DFT results

DSH predicts that barium indate (P2₁/c, no. 14) (at the lattice parameters of Ba₂Bi₂O₅) has a computed smallest direct gap of 3.637 eV. When Ba2In2O5 (Ima2) is measured, the optical gap is 2.94 eV (at an unstated temperature, by diffuse reflectance spectroscopy, on a polycrystal).